Simulation summary

IrMoO₄ (P2₁/c, no. 14)
functional: PET-OMat-S (machine-learned potential)
polycrystalline shear modulus in the Voigt-Reuss-Hill approximation: 85.42 GPa
E_Hill: 227.1 GPa
Γ-point frequency of the computational cell's topmost phonon branch: 659.7 cm⁻¹
polycrystalline Poisson's ratio ν (Hill average): 0.329
polycrystalline longitudinal sound velocity: 6.271 km s⁻¹
transverse elastic wave velocity in the polycrystal: 3.165 km s⁻¹

Mg₆SiSn₂ (Immm, no. 71)
functional: MACE-MPA-0+D3(BJ) (machine-learned potential)
polycrystalline shear modulus in the Voigt-Reuss-Hill approximation: 25.65 GPa
E_Hill: 66.58 GPa
polycrystalline Poisson's ratio ν (Hill average): 0.298
polycrystalline longitudinal sound velocity: 5.237 km s⁻¹
transverse elastic wave velocity in the polycrystal: 2.811 km s⁻¹
Debye temperature Θ_D from the average sound velocity: 326.8 K

HfZr2TiN4 (P4/mmm)
functional: PET-MAD-S 1.6 (machine-learned potential)
polycrystalline shear modulus in the Voigt-Reuss-Hill approximation: 135.4 GPa
E_Hill: 337.7 GPa
C11: 506.5 GPa
C12: 79.09 GPa
C13: 80.89 GPa
C33: 510.6 GPa

Pt₂LaGeSi (Pmm2, no. 25)
functional: PET-OMat-S (machine-learned potential)
polycrystalline shear modulus in the Voigt-Reuss-Hill approximation: 33.63 GPa
E_Hill: 92.83 GPa

Cr₂AgRb₃O₈ (P3̄m1, no. 164)
functional: MACE-MPA-0 (machine-learned potential)
polycrystalline shear modulus in the Voigt-Reuss-Hill approximation: 4.66 GPa
E_Hill: 13.21 GPa
C11: 34.38 GPa
C12: 28.54 GPa
C13: 13.54 GPa
C33: 57.78 GPa

In3Ga2As5 (Cm)
functional: PET-OMAD-S (machine-learned potential)
polycrystalline shear modulus in the Voigt-Reuss-Hill approximation: 28.17 GPa
E_Hill: 72.40 GPa
polycrystalline Poisson's ratio ν (Hill average): 0.285
hardness (Vickers, empirical estimate): 4.253 GPa
polycrystalline longitudinal sound velocity: 4.129 km s⁻¹
transverse elastic wave velocity in the polycrystal: 2.264 km s⁻¹

Si₂GeC (P4̄m2, no. 115)
functional: PET-OMat-S (machine-learned potential)
polycrystalline shear modulus in the Voigt-Reuss-Hill approximation: 52.37 GPa
E_Hill: 136.1 GPa
polycrystalline Poisson's ratio ν (Hill average): 0.300
polycrystalline longitudinal sound velocity: 6.931 km s⁻¹
transverse elastic wave velocity in the polycrystal: 3.708 km s⁻¹
Debye temperature Θ_D from the average sound velocity: 496.2 K

CsSbO₃ (Pm3̄m, no. 221)
functional: DFT-LDA
polycrystalline shear modulus in the Voigt-Reuss-Hill approximation: 98.68 GPa
E_Hill: 240.0 GPa
C11: 260.3 GPa
C12: 80.96 GPa
C44: 105.2 GPa
polycrystalline Poisson's ratio ν (Hill average): 0.216

cubic strontium titanate
functional: rigid-ion Morse (force field)
polycrystalline shear modulus in the Voigt-Reuss-Hill approximation: 96.33 GPa
E_Hill: 242.8 GPa
C11: 255.2 GPa
C12: 125.9 GPa
C44: 125.9 GPa
polycrystalline Poisson's ratio ν (Hill average): 0.261
expt.: shear modulus = 112.8 GPa (pulse-echo ultrasonics at ambient conditions), Young's modulus = 285 GPa, C11 = 318.1 GPa (single crystal, 293 K, ultrasonic), C12 = 100.64 GPa (cubic, single crystal, 298 K), C44 = 121.5 GPa (cubic, single crystal, 298 K, adiabatic), Poisson's ratio = 0.237

Sn₂Au₂CuMn₃ (Amm2, no. 38)
functional: MACE-MPA-0 (machine-learned potential)
polycrystalline shear modulus in the Voigt-Reuss-Hill approximation: 25.13 GPa
E_Hill: 68.31 GPa
Γ-point frequency of the computational cell's topmost phonon branch: 177.1 cm⁻¹
polycrystalline Poisson's ratio ν (Hill average): 0.359
polycrystalline longitudinal sound velocity: 3.288 km s⁻¹
transverse elastic wave velocity in the polycrystal: 1.543 km s⁻¹

Nb₄PbCaBa₂O₁₂ (I4/mmm, no. 139)
functional: SevenNet-0 (machine-learned potential)
polycrystalline shear modulus in the Voigt-Reuss-Hill approximation: 59.32 GPa
E_Hill: 159.3 GPa
Γ-point frequency of the computational cell's topmost phonon branch: 693.0 cm⁻¹
polycrystalline Poisson's ratio ν (Hill average): 0.343
polycrystalline longitudinal sound velocity: 6.194 km s⁻¹
transverse elastic wave velocity in the polycrystal: 3.029 km s⁻¹

KAuCl₄ (potassium tetrachloroaurate) (I4/mcm, no. 140)
functional: DFT-LDA
polycrystalline shear modulus in the Voigt-Reuss-Hill approximation: 2.86 GPa
E_Hill: 8.23 GPa
C11: 28.74 GPa
C12: 18.09 GPa
C13: 19.06 GPa

ordered Cd₀.₇₅Hg₀.₂₅S₀.₂₅Te₀.₇₅ (P3m1, no. 156)
functional: DFT-LDA
polycrystalline shear modulus in the Voigt-Reuss-Hill approximation: 14.41 GPa
E_Hill: 39.30 GPa
C11: 67.58 GPa
C12: 40.45 GPa
C13: 34.10 GPa

Zr3TiN2 (Amm2)
functional: PET-OMat-S (machine-learned potential)
polycrystalline shear modulus in the Voigt-Reuss-Hill approximation: 105.5 GPa
E_Hill: 263.1 GPa

ordered PbZr₀.₅Ti₀.₅O₃ (Pmm2, no. 25)
functional: MACE-MPA-0 (machine-learned potential)
remark: doubtful: the cell is unstable against strain in DFT
polycrystalline shear modulus in the Voigt-Reuss-Hill approximation: 24.02 GPa
E_Hill: 64.00 GPa
polycrystalline Poisson's ratio ν (Hill average): 0.332
expt.: PbZr0.5Ti0.5O3 (alloy): shear modulus = 30 GPa (ceramic, sample possibly porous)

ordered SrHf₀.₅Zr₀.₅O₃ (P4/mmm, no. 123)
functional: PET-MAD-S 1.6 (machine-learned potential)
polycrystalline shear modulus in the Voigt-Reuss-Hill approximation: 99.32 GPa
E_Hill: 247.5 GPa
C11: 287.7 GPa
C12: 128.8 GPa
C13: 70.41 GPa
C33: 346.8 GPa

AlWTi (Fmm2, no. 42)
functional: PET-OMat-S (machine-learned potential)
polycrystalline shear modulus in the Voigt-Reuss-Hill approximation: 71.61 GPa
E_Hill: 186.2 GPa

Ga₂NP (Pmn2₁, no. 31)
functional: GGA-PBEsol
remark: doubtful
polycrystalline shear modulus in the Voigt-Reuss-Hill approximation: 65.08 GPa
E_Hill: 164.4 GPa
polycrystalline Poisson's ratio ν (Hill average): 0.264
hardness (Vickers, empirical estimate): 9.827 GPa
polycrystalline longitudinal sound velocity: 6.358 km s⁻¹
transverse elastic wave velocity in the polycrystal: 3.603 km s⁻¹

WNbTaHf₂C₅ (Cm, no. 8)
functional: PET-OMat-S (machine-learned potential)
polycrystalline shear modulus in the Voigt-Reuss-Hill approximation: 175.2 GPa
E_Hill: 435.0 GPa
Γ-point frequency of the computational cell's topmost phonon branch: 674.6 cm⁻¹
mixing enthalpy with respect to C2/m Hf₂TaNb₂C₅ and C2/m Hf₂TaW₂C₅: -6.726 meV per atom
polycrystalline Poisson's ratio ν (Hill average): 0.241
polycrystalline longitudinal sound velocity: 6.395 km s⁻¹

AlInO₃ (R3c, no. 161)
functional: GGA-PBEsol
polycrystalline shear modulus in the Voigt-Reuss-Hill approximation: 101.7 GPa
E_Hill: 257.6 GPa
C11: 376.4 GPa
C12: 157.2 GPa
C13: 95.97 GPa

Ni₆Pd₃CoFeMn (Pm, no. 6)
functional: PET-OMat-S (machine-learned potential)
polycrystalline shear modulus in the Voigt-Reuss-Hill approximation: 76.14 GPa
E_Hill: 198.0 GPa
Γ-point frequency of the computational cell's topmost phonon branch: 260.6 cm⁻¹
mixing enthalpy with respect to Pm MnFe₂Pd₃Ni₆ and Pm MnCo₂Pd₃Ni₆: 2.083 meV per atom

CoIrRu (P3m1, no. 156)
functional: MACE-MPA-0 (machine-learned potential)
polycrystalline shear modulus in the Voigt-Reuss-Hill approximation: 167.7 GPa
E_Hill: 421.1 GPa
C11: 583.6 GPa
C12: 199.2 GPa
C13: 137.1 GPa
C33: 488.3 GPa

B1 silver bromide
functional: GFN1-xTB (tight binding)
polycrystalline shear modulus in the Voigt-Reuss-Hill approximation: 10.84 GPa
E_Hill: 30.51 GPa
C11: 85.37 GPa
C12: 39.50 GPa
C44: 6.22 GPa
polycrystalline Poisson's ratio ν (Hill average): 0.407
expt.: shear modulus = 8.8 GPa, Young's modulus = 24.7 GPa, C11 = 56.1 GPa (NaCl type, single crystal, 300 K, adiabatic), C12 = 33 GPa (single crystal, 293 K, ultrasonic), C44 = 7.2 GPa (300 K), Poisson's ratio = 0.399 (rock salt, single crystal, 300 K, Hill average of measured single-crystal constants, ultrasonic pulse)

WSiC₂ (P6₃mc, no. 186)
functional: MACE-MPA-0 (machine-learned potential)
polycrystalline shear modulus in the Voigt-Reuss-Hill approximation: 80.05 GPa
E_Hill: 205.5 GPa
C11: 275.3 GPa
C12: 71.83 GPa
C13: 118.0 GPa
C33: 262.8 GPa

ordered ZnSi₀.₇₅Ge₀.₂₅N₂ (P1, no. 1)
functional: PET-MAD-S 1.6 (machine-learned potential)
polycrystalline shear modulus in the Voigt-Reuss-Hill approximation: 116.9 GPa
E_Hill: 292.6 GPa
Γ-point frequency of the computational cell's topmost phonon branch: 901.2 cm⁻¹
mixing enthalpy with respect to Pna21 ZnGeN₂ and Pna21 ZnSiN₂: 4.612 meV per atom

Sn₂CuAu (P6̄m2, no. 187)
functional: MACE-MPA-0 (machine-learned potential)
polycrystalline shear modulus in the Voigt-Reuss-Hill approximation: 18.92 GPa
E_Hill: 52.10 GPa
C11: 90.19 GPa
C12: 66.87 GPa
C13: 50.58 GPa
C33: 118.4 GPa

ordered Ge₁.₅Si₁.₅N₄ (P31c, no. 159)
functional: GGA-PBEsol
polycrystalline shear modulus in the Voigt-Reuss-Hill approximation: 110.1 GPa
E_Hill: 279.2 GPa
C11: 345.3 GPa
C12: 134.7 GPa

Al₂CuNi (Cm, no. 8)
functional: PET-OMat-S (machine-learned potential)
polycrystalline shear modulus in the Voigt-Reuss-Hill approximation: 59.46 GPa
E_Hill: 155.4 GPa
polycrystalline Poisson's ratio ν (Hill average): 0.307

SnTiF₈ (Cmmm, no. 65)
functional: vdW-DF-cx
polycrystalline shear modulus in the Voigt-Reuss-Hill approximation: 39.68 GPa
E_Hill: 94.16 GPa
Γ-point frequency of the computational cell's topmost phonon branch: 710.4 cm⁻¹
polycrystalline Poisson's ratio ν (Hill average): 0.186

GaZnMn₆N₂ (Fm3̄m, no. 225)
functional: MACE-MPA-0 (machine-learned potential)
polycrystalline shear modulus in the Voigt-Reuss-Hill approximation: 81.14 GPa
E_Hill: 204.2 GPa
Γ-point frequency of the computational cell's topmost phonon branch: 582.7 cm⁻¹
mixing enthalpy with respect to Pm3̄m Mn₃GaN and Pm3̄m Mn₃ZnN: -8.006 meV per atom

SnZnHgSe₄ (I4̄, no. 82)
functional: PET-OMAD-S (machine-learned potential)
polycrystalline shear modulus in the Voigt-Reuss-Hill approximation: 16.35 GPa
E_Hill: 41.24 GPa
C11: 39.89 GPa
C12: 17.88 GPa
C13: 24.88 GPa
C33: 47.92 GPa

AlB₃Sb₂As₂ (Cmm2, no. 35)
functional: PET-OMAD-S+D3(BJ) (machine-learned potential)
polycrystalline shear modulus in the Voigt-Reuss-Hill approximation: 60.09 GPa
E_Hill: 149.2 GPa
Γ-point frequency of the computational cell's topmost phonon branch: 630.9 cm⁻¹
mixing enthalpy with respect to P4̄3m AlB₃Sb₄ and P4̄3m AlB₃As₄: 37.13 meV per atom